compound; space group; system; method; remark; result; measured
Ge₂H₁₂B₂N₂; P2₁/c, monoclinic; -; LDA; doubtful: it includes the strain energy of another functional's geometry; formation energy -0.33 eV atom⁻¹; -
Mn₂Au₃; I4/mmm, tetragonal; (001) plane strained biaxially by +3%; PBEsol; -; "density of states within about 0.2 eV of the Fermi energy 0.441 states/eV per atom; spin polarization around the Fermi energy -27.63 %; largest on-site spin moment 3.837 μ_B; orbital magnetic moment μL of the most magnetic species -0.007 μ_B; strain energy 14.95 meV atom⁻¹; ⟨σ∥⟩ (tension positive) 5.076 GPa"; -
C₁₀H₁₁NTe; P1̄, triclinic; at a pressure of 2 GPa; DD-RSH-CAM; -; calculated energy gap 4.61 eV; -
ZnAl₂SnN₄; Pm, monoclinic; -; PBEsol; -; lowest zone-center optical phonon frequency (negative if imaginary) 109.6 cm^-1; -
Nb₂Os₃Sn₂; R3m, rhombohedral; -; SCAN+rVV10; -; "strong-absorption onset (α = 10 μm⁻¹) 1.428 eV; reflectance R at λ = 589 nm 55.21 %; 589 nm refractive index 5.862; Im(ñ) at 589 nm 2.295; 193 nm refractive index 1.597; Im(ñ) at 193 nm 2.697"; -
ordered In₀.₂Ga₀.₄Al₀.₄P; I4̄m2, tetragonal; (001) plane strained biaxially by -1.5%; PBEsol; -; lowest zone-center optical phonon frequency (negative if imaginary) 67.43 cm^-1; -
Ba2ZrTiO6; P4/mmm; -; HSE06; -; "calculated direct gap Eg,dir 3.441 eV; optical transition energy (median) 9.209 eV"; -
MnBGe; P2₁/m, monoclinic; at the lattice parameters of MnBSi; LDA; -; density of states within about 0.2 eV of the Fermi energy 0.205 states/eV per atom; -
Ba₂VO₃H; Immm, orthorhombic; at a pressure of 3 GPa; HSE06; doubtful: the result may have an error that comes from the set-up or the analysis; largest on-site spin moment 1.527 μ_B; -
fcc Ar; Fm3̄m, cubic; -; TASK; doubtful; harmonic mean of the directional hole effective masses 4.316 mₑ; -
ordered Mo₀.₂₅W₀.₇₅S₂; Imm2, orthorhombic; -1.5% [100] uniaxial strain, lateral dimensions fixed; GFN1-xTB (tight binding); -; average electron effective mass 0.84 mₑ; -
AuPbAs; P2₁3, cubic; -; SOGGA; -; density of states within about 0.4 eV of the Fermi energy 0.455 states/eV per atom; -
rutile-type PdF2; P42/mnm; started as rutile; vdW-DF2; -; V/N 14.8 Å3/atom; volume 13.64 Å³/atom (diffraction)
ordered MnIn₀.₅Ga₀.₅; P4/mmm, tetragonal; -; SevenNet-l3i5 (machine-learned potential); -; "Voigt–Reuss–Hill shear modulus 30.65 GPa; VRH Young's modulus 79.70 GPa; elastic stiffness coefficient c11 116.1 GPa; elastic stiffness coefficient c12 42.74 GPa; elastic stiffness coefficient c13 48.37 GPa; elastic stiffness coefficient c33 90.18 GPa"; -
Pd₆NiSn; P4/mmm, tetragonal; -; PET-OMat-S (machine-learned potential); without LO-TO splitting; highest-frequency Γ mode without LO–TO splitting 206 cm^-1; -
P₂Te₃; C2/m, monoclinic; -; LDA; -; B0 46 GPa; -
AgCuIn₂S₄; I4̄2m, tetragonal; -; PBEsol; -; V/N 22.2 Å3/atom; -
CsAgAu2Se2; C2/m; C2/m order with 67% unlike pairs; r²SCAN; -; "lattice parameter a 10.18 angstrom; length of lattice vector b 6.515 angstrom; unit cell dimension c 5.861 angstrom; mass per unit volume 6.800 g/cm^3; average nearest-neighbor distance 2.668 angstrom"; -
TiGeO₄; I4̄, tetragonal; -; MACE-MPA-0 (machine-learned potential); -; V/N 20.7 Å3/atom; -
C₂H₃P; Cmc2₁, orthorhombic; at a pressure of 4.5 GPa; HSE06+D3; -; "lattice parameter a 5.550 angstrom; length of lattice vector b 4.953 angstrom; mass per unit volume 1.578 g/cm^3; average nearest-neighbor distance 1.223 angstrom; min. P–1NN distance 1.535 angstrom; distance from P to its farthest first-shell neighbor 1.535 angstrom"; -
pyrite-type GeN₂; -; -3% uniaxial deformation along [111]; PBEsol; doubtful; average electron effective mass 0.48 mₑ; -
Y₃CuO; P4/mbm, tetragonal; -; LDA; -; formation energy -1.37 eV atom⁻¹; -
ordered YFe₄Si₀.₅Ge₀.₅; Immm, orthorhombic; -; PET-OMat-S (machine-learned potential); -; B0 108 GPa; -
PbI₂; -; 2D sheet, -0.5% in-plane biaxial strain; WC; -; "harmonic mean of the directional hole effective masses 1.104 mₑ; strain energy 0.184 meV atom⁻¹; avg. in-plane σ2D (tension > 0) -0.095 N/m"; -